Calculated properties

Within LDA, PbMg3SeTe3 (space group P3m1) is found to have a V/N of 33.6 Å^3/atom.

Within PET-OMAD-S (machine-learned potential), TiAuZnAl (space group No. 47) (fixed TiAuZnGa cell) is found to have a lowest zone-centre optic mode frequency (negative when imaginary) of 84.28 1/cm.

TiRu₄Zn₂Ge (space group No. 123) was studied in r2SCAN, where its phonon contribution to the basal-plane electrical resistivity at 300 K equals 18.32 uOhm cm, its 300 K lattice-scattering resistivity along c equals 21.63 uOhm cm, its EPC constant λ equals 0.409 and its electron MFP at 300 K equals 4.544 nm.

VMo₃Cu₄Al₄ (space group No. 107) was studied in r²SCAN+SOC, where its V/N equals 13.9 Å^3/atom.

Within HSE06, InPbI2Br (space group Cm) is found to have a theoretical electronic band gap of 2.16 eV.

Within PBEsol, silver aluminum selenide (space group No. 156) (under uniaxial strain of -1.5% in the [11̄00] direction) is found to have a strain energy Es of 1.261 meV atom⁻¹ and a σ_uniaxial (tensile > 0) of -1.279 GPa.

Within r²SCAN+SOC, Au₂PtZn₄ (space group No. 166) is found to have a density of electronic states g(E) within roughly 0.2 eV on either side of the Fermi level of 0.212 states/eV per atom.

La₂Ag₂O₅ (space group No. 12) was studied in r²SCAN+D3(BJ)+SOC, where its density of electronic states g(E) within roughly 0.2 eV on either side of the Fermi level equals 0.265 states/eV per atom.

Within PET-MAD-S 1.6 (machine-learned potential), Zn₂Cd₄SeTe₅ (space group No. 156) is found to have a lowest zone-centre optic mode frequency (negative when imaginary) of 17.67 1/cm.

Cd₂Zn₂S₃Se (space group No. 38) was studied in PBEsol, where its bulk modulus equals 66 GPa.

InAl₃P₃As (space group No. 25) was studied in HSE06, where its theoretical electronic band gap equals 2.07 eV.

Within r2SCAN, chalcopyrite magnesium silicon phosphide (under uniaxial strain of +2% in the [100] direction) (remark: without LO-TO splitting) is found to have a highest-frequency Γ mode without LO–TO splitting of 482 1/cm.

ordered In₀.₅Ga₀.₅S (space group No. 160) (under uniaxial strain of +0.5% in the [0001] direction) was studied in r²SCAN+D3(BJ), where its theoretical direct band gap equals 1.568 eV.

Experimentally, AlN (F-43m) has a smallest direct gap of 5.93 eV (film, spectroscopic ellipsometry). aluminum nitride (space group No. 216) (under uniaxial strain of -1% in the [110] direction) was studied in HSE06, where its theoretical direct band gap equals 5.596 eV, its strain energy Es equals 1.148 meV atom⁻¹ and its σ_uniaxial (tensile > 0) equals -3.471 GPa.

Within evGW0@r²SCAN, K₂Na₂SnO₄ (space group No. 12) (fixed K₂Na₂PbO₄ cell) is found to have a theoretical direct band gap of 2.886 eV.

Eu₂O₂Se (space group No. 164) (under uniaxial strain of -3% in the [112̄0] direction) was studied in SevenNet-l3i5 (machine-learned potential) (remark: without LO-TO splitting), where its highest-frequency Γ mode without LO–TO splitting equals 364 1/cm.

Within r2SCAN, KTl₂NbSe₄ (space group No. 121) is found to have a lowest zone-centre optic mode frequency (negative when imaginary) of 29.19 1/cm, a mean high-frequency relative permittivity of 6.196, a long-wavelength refractive index n∞ averaged over polarisation directions of 2.489 and a birefringence Δn (ne − no) of -0.352.

Within r2SCAN, ordered CdS₀.₅Se₀.₅ (space group No. 160) ((0001) biaxial strain, ε = +3%) is found to have a theoretical electronic band gap of 1.06 eV.

Within HSE06, Al5AsSb4 (space group R3m) is found to have a formation energy from the elements of -0.33 eV/atom.

Within PET-OMat-S (machine-learned potential), AgGaGeSe₄ (space group No. 82) (under uniaxial strain of +1.2% in the [100] direction) is found to have a V/N of 26.6 Å^3/atom.

ZrTe₂S₆ (space group No. 12) was studied in HSE06+D3(BJ) (remark: doubtful), where its harmonic average of the effective mass of holes over crystal directions equals 0.342 m_e.

Fe₉Ge (space group No. 12) (pressure: 20 GPa) was studied in HSE06, where its density of electronic states g(E) within roughly 0.2 eV on either side of the Fermi level equals 0.358 states/eV per atom, its electron spin polarization in an energy window around EF equals -40.77 % and its maximum local spin moment equals 2.891 Bohr magnetons.

Within PBEsol, NaGaGeSeS₃ (space group No. 1) is found to have a formation energy from the elements of -0.67 eV/atom.

Within AM05, TaHfMo₄ (space group No. 164) (fixed TaNbMo₄ cell) is found to have a density of electronic states g(E) within roughly 0.2 eV on either side of the Fermi level of 0.710 states/eV per atom.